Compound; Space group; Case; Functional; Remark; Result; lab value
trigonal ordered Sn0.5Ge0.5O2; #164; -; rev-vdW-DF2; -; V/N 12.5 Å³/atom; -
hexagonal CdS; -; -1% [11-20] uniaxial strain; DFT (PBEsol); -; V/N 24.7 Å³/atom; unstrained CdS (P63mc): volume 25.12 Å³/atom (diffraction)
rhombohedral C3 N1 Zr4; #166; -; DFT (PBEsol); -; V/N 12.5 Å³/atom; -
orthorhombic ordered Si0.5Ge0.5; #51; +1% (010) biaxial strain; GFN1-xTB (tight binding); without LO-TO splitting; highest Γ-point phonon frequency 417 1/cm; Si0.5Ge0.5 (diamond-type random alloy, Fd-3m): highest zone-centre phonon 490 cm⁻¹ (film, 300 K, Raman scattering)
tetragonal Mo1 O2; #136; keeping the PbO2 lattice; DFT (PBEsol); -; theoretical E_gap 0.00 eV; -
orthorhombic ordered Ge0.5Si0.5O2; #65; +1% [100] uniaxial strain; DFT (PBEsol); -; conduction-band effective mass 0.33 m_0; -
AgAsO3; C2/c; +1.8% shear strain between [100] and [010]; DFT (PBE); -; "mean NN distance 1.809 Å; minimum first-shell distance around O 1.667 Å; longest O bond length in the first coordination shell 1.807 Å"; -
trigonal As2 Mn1 Nb1; #164; -; DFT-LDA; -; magnetic moment per atom 0.51 μ_B/atom; -